NaTbO$_2$ (I4$_1$/amd) by PBEsol -> a 4.603 Å, cell parameter along the c axis 10.27 Å, mass density 6.529 g/cm^3, nearest-neighbor distance averaged over all atoms 2.290 Å, minimum first-shell distance around Na 2.320 Å, distance from Na to its farthest first-shell neighbor 2.320 Å [measured: a = 4.631, c = 10.374 Å (α-LiFeO2 type)]
Na$_2$ThSnS$_4$ (P2/m) by PBEsol -> E$_{form}$ -1.35 eV per atom
BiSbS$_2$Br$_2$ (P$\bar{1}$) by PET-OMAD-S+D3(BJ) (machine-learned potential) -> mean atomic volume 24.7 Å³/atom
Pt4Cu (I4/mmm) by BEEF-vdW -> E$_{form}$ -0.05 eV per atom
InAuNiSn (P3m1), +0.75% biaxial strain in the (11-20) plane by r²SCAN+rVV10 (remark: doubtful) -> ΔE vs. the undeformed cell 0.828 meV/atom
L12 Ni$_3$Fe (Pm$\bar{3}$m) by r²SCAN+rVV10 -> mean atomic volume 10.7 Å³/atom [measured: volume 11.14 Å³/atom (diffraction)]
La2SbTe (P4/mmm) by r2SCAN -> mean atomic volume 34.7 Å³/atom
cubic BaF2 (Fm-3m), -2% biaxial strain in the (001) plane by PBEsol (remark: without LO-TO splitting) -> highest-frequency Γ mode without LO–TO splitting 258 cm^-1 [measured: unstrained BaF2 (fluorite, Fm-3m): highest zone-centre phonon 240.9 cm⁻¹ (single crystal, 300 K, Raman spectroscopy)]
LaGaAl (P63/mmc) by r2SCAN -> K$_0$ 69 GPa
Zr$_4$PdPt (P4/mmm) by optB88-vdW -> E$_{form}$ -0.64 eV per atom
La2Rh4NiPdB2 (I4/mmm), +1.5% uniaxial strain along [001] by MACE-MPA-0 (machine-learned potential) (remark: without LO-TO splitting) -> highest-frequency Γ mode without LO–TO splitting 513 cm^-1
ZrSn$_2$S$_5$Se (P3m1) by rVV10 (remark: without LO-TO splitting) -> highest-frequency Γ mode without LO–TO splitting 329 cm^-1